- hexagonal La2O3 (P-3m1), -3% biaxial strain in the (0001) plane: r2SCAN low-frequency dielectric constant 22.9 [lab value: unstrained La2O3 (P-3m1): static permittivity = 30 (approximate)]
- ordered Ba$_{0.5}$Sr$_{0.5}$Al$_{4}$ (#12): PET-OMAD-S (machine-learned potential) softest optical mode frequency at q = 0 (negative if unstable) 67.28 1/cm
- PdSeO4 (C2/c): revPBE heat of formation -0.23 eV per atom
- zinc-blende Si$_{0.5}$Ge$_{0.5}$: r²SCAN+rVV10 average volume per atom 21.3 Å3/atom
- MgSnO2 (P4mm): LDA calculated direct band gap 1.819 eV
- WC-type WN, -1.6% uniaxial strain along [1-100]: LDA electronic density of states near the Fermi level (within about 0.2 eV) 0.481 states/eV per atom, avg. Fermi velocity v$_{F}$ 7.420 10⁵ m/s, strain energy E$_{s}$ 4.688 meV/atom, stress along the uniaxial loading direction (positive for tension) -9.506 GPa
- SnSi$_{5}$ (#156): LDA stiffness matrix element C44 48.94 GPa
- GeSi$_{2}$ (#164), +2.4% uniaxial strain along [1-100], other dimensions held: HSE06@PBE calculated direct band gap 1.588 eV
- ordered Ge$_{0.5}$Sn$_{0.5}$O$_{2}$ (#11): PBEsol avg. NN distance at the Sn site (4 neighbors) 2.020 angstrom
- CoPt$_{3}$Ge$_{2}$Si$_{2}$ (#6): PBEsol (remark: doubtful: it includes the strain energy of another functional's geometry) heat of formation -0.56 eV per atom
- AlB$_{3}$Sb$_{4}$ (#215): r2SCAN average volume per atom 20.8 Å3/atom
- Pb$_{2}$Si$_{3}$ (#12): PET-OMat-S (machine-learned potential) average volume per atom 27.7 Å3/atom
- Li$_{2}$NbBiO$_{6}$ (#148), -1% biaxial strain in the (11-20) plane: PBEsol softest optical mode frequency at q = 0 (negative if unstable) 113.3 1/cm
- Lu$_{4}$O$_{3}$Se$_{3}$ (#8): PBE m$_{e}$* 0.62 m₀
- ordered W$_{0.5}$Mo$_{0.5}$S$_{1.5}$Se$_{0.5}$ (#8), +3% biaxial strain in the (100) plane: PET-OMat-S+D3(BJ) (machine-learned potential) average volume per atom 18.8 Å3/atom
- WS$_{2}$ (#205): WC calculated band gap 0.00 eV [lab value: WS2 (layered hexagonal): band gap = 1.35 eV (indirect, bulk)]
- NaMgPO$_{3}$ (#63): r2SCAN heat of formation -1.72 eV per atom
- LuGaN$_{2}$ (#166): PBE (remark: doubtful: it includes the strain energy of another functional's geometry) heat of formation -0.91 eV per atom
- Cs$_{4}$AgInH$_{8}$ (#65): PET-OMAD-S (machine-learned potential) softest optical mode frequency at q = 0 (negative if unstable) -310.8 1/cm
- CuBr$_{2}$ (#12), at 3 GPa: LDA electronic density of states near the Fermi level (within about 0.2 eV) 0.925 states/eV per atom, avg. Fermi velocity v$_{F}$ 2.883 10⁵ m/s
- Fe$_{4}$Co$_{3}$Pd (#123), P4/mmm order with 33% unlike pairs: LDA (remark: doubtful) electronic density of states near the Fermi level (within about 0.4 eV) 1.149 states/eV per atom
- ordered Hf$_{0.5}$Ti$_{0.5}$VO$_{4}$ (#6), +0.8% biaxial strain in the (010) plane: PET-OMat-S (machine-learned potential) average volume per atom 17.8 Å3/atom
- In$_{5}$AlP$_{4}$As$_{2}$ (#8), +2% biaxial strain in the (001) plane: PBEsol strain energy E$_{s}$ 8.298 meV/atom, average in-plane stress (tensile positive) 2.565 GPa
- La$_{3}$Ni$_{4}$Si$_{4}$ (#71): PBE calculated band gap 0.00 eV [lab value: band gap = 0 eV (a metal, no gap)]
- ordered BaSn$_{0.5}$Ge$_{0.5}$Te$_{2}$, 2D slab: PBE calculated direct band gap 0.449 eV
- NaTlCl$_{3}$ (#225): rSCAN m$_{e}$* 0.29 m₀
- Fe$_{2}$PtCo (#47): PBE average volume per atom 12.8 Å3/atom
- TiSi$_{2}$O$_{6}$ (#21), +0.75% biaxial strain in the (001) plane: PBEsol unit cell dimension a 5.194 angstrom, lattice parameter b 9.505 angstrom, lattice constant c 5.771 angstrom, crystal density 2.332 g/cc, mean nearest-neighbour distance 1.645 angstrom, minimum first-shell distance around Ti 1.803 angstrom
- Ta$_{2}$W$_{3}$CN$_{4}$ (#187), +1% biaxial strain in the (11-20) plane: PBEsol average volume per atom 10.6 Å3/atom
- Sr$_{2}$CuS$_{3}$ (#174), on the lattice of Ba2CuS3: PBE electronic density of states near the Fermi level (within about 0.2 eV) 0.669 states/eV per atom, spin polarisation in the vicinity of the Fermi level -46.43 %, maximum site-projected spin moment 0.341 μ_B
- AgIn (#166): revPBE (remark: doubtful: it includes the strain energy of another functional's geometry) heat of formation 0.05 eV per atom
- rock-salt ScAs (Fm-3m): PBE crystal density 4.815 g/cc, mean nearest-neighbour distance 2.745 angstrom, unit cell dimension a 5.489 angstrom, avg. NN distance at the As site (6 neighbors) 2.745 angstrom [lab value: a = 5.49 Å (rock-salt)]